We ran HSE06 hybrid DFT on InB₃As₂SbP (Pm) and found that its formation energy is 0.26 eV per atom.
We ran MACE-MPA-0 (machine-learned potential) on CaSc₂ZrO₆ (R3̄) and found that its formation energy is -3.47 eV per atom.
When CdInAsTe (R3m) is calculated with r2SCAN meta-GGA, the formation energy is -0.43 eV per atom.
When TeBiBr (P3m1) is calculated with rev-vdW-DF2, the formation energy is -0.60 eV per atom. In experiments on TeBiBr (P3m1), the formation enthalpy is -127.2 kJ/mol (298 K, from decomposition vapour pressure data).
We ran WC on ScZn₂ (P3̄m1) and found that its formation energy is -0.30 eV per atom.
We ran r²SCAN+rVV10 on SrPbBr₃Cl (Pmm2) and found that its formation energy is -1.98 eV per atom.
We ran r2SCAN meta-GGA on Cd₃Zn₂STe₄ (Cm) and found that its formation energy is -0.61 eV per atom.
When HfMoC₂ (P6₃/mmc) is calculated with DFT-LDA (remark: doubtful: it includes the strain energy of another functional's geometry), the formation energy is -0.64 eV per atom.
When Hf₂TaN₃ (Immm) is calculated with rev-vdW-DF2 (remark: doubtful: it includes the strain energy of another functional's geometry), the formation energy is -1.67 eV per atom.
We ran DFT (PBEsol) on Mo₂Si₃C₅ (R3m) and found that its formation energy is 0.19 eV per atom.
We ran MACE-MPA-0 (machine-learned potential) on CaYZn₄ (Immm) and found that its formation energy is -0.35 eV per atom.
We ran HSE06 hybrid DFT on ZrTa₃Al₂C₂ (P3m1) (remark: doubtful: it includes the strain energy of another functional's geometry) and found that its formation energy is -0.70 eV per atom.
We ran r2SCAN meta-GGA on LaScAl₂ (Fm3̄m) and found that its formation energy is -0.38 eV per atom.
We ran PET-OMat-S+D3(BJ) (machine-learned potential) on In₂B₃N₅ (I4̄m2) and found that its formation energy is -0.28 eV per atom.
When TaW₂Nb (F4̄3m) is calculated with DFT-LDA, the formation energy is -0.08 eV per atom.
When Mg₂Sc₃TiC₂Sn₂ (Fmmm) is calculated with DFT-LDA (remark: doubtful: it includes the strain energy of another functional's geometry), the formation energy is -0.57 eV per atom.
When Ti₅Fe (P4/mmm) is calculated with MS2 (remark: doubtful: it includes the strain energy of another functional's geometry), the formation energy is -0.11 eV per atom.
When CdHgO₂ (R3̄m) is calculated with DFT (PBEsol), the formation energy is -0.74 eV per atom.
When IrCoCuAl (F4̄3m) is calculated with HSE06 hybrid DFT, the formation energy is -0.41 eV per atom.
When HfCu₂ (P6/mmm) is calculated with N12, the formation energy is -0.09 eV per atom.
When Sc₂N (R3̄m) is calculated with r²SCAN+D3(BJ), the formation energy is -1.47 eV per atom.
We ran TM on CaLaNi₂Si₄ (Amm2) (remark: doubtful: it includes the strain energy of another functional's geometry) and found that its formation energy is -0.75 eV per atom.
When Hg₂Ge₂Bi₃As (C2) is calculated with DFT-LDA, the formation energy is 0.18 eV per atom.
We ran r²SCAN+SOC on BaAuSiGe₂ (I4mm) and found that its formation energy is -0.46 eV per atom.
When InGaAl₄Sb₆ (P3m1) is calculated with r2SCAN meta-GGA, the formation energy is -0.24 eV per atom.
We ran DFT (PBEsol) on TiMo₂NbC₂ (Pm) and found that its formation energy is -0.45 eV per atom.
When GaAlP₂ (Pmc2₁) is calculated with BLYP (remark: doubtful: it includes the strain energy of another functional's geometry), the formation energy is -0.63 eV per atom.
When Zr₄N (Cmmm) is calculated with r²SCAN+rVV10, the formation energy is -0.83 eV per atom.
When In₂Ga₃P₄Sb (R3m) is calculated with HSE06 hybrid DFT, the formation energy is -0.33 eV per atom.
When VMoIr₆ (Fm3̄m) is calculated with DFT (PBEsol), the formation energy is -0.39 eV per atom.
When Ga₂AlP₃ (C222₁) is calculated with PET-OMat-S (machine-learned potential), the formation energy is -0.49 eV per atom.
We ran PET-MAD-S 1.6 (machine-learned potential) on YZrAs (P4/nmm) and found that its formation energy is -1.15 eV per atom.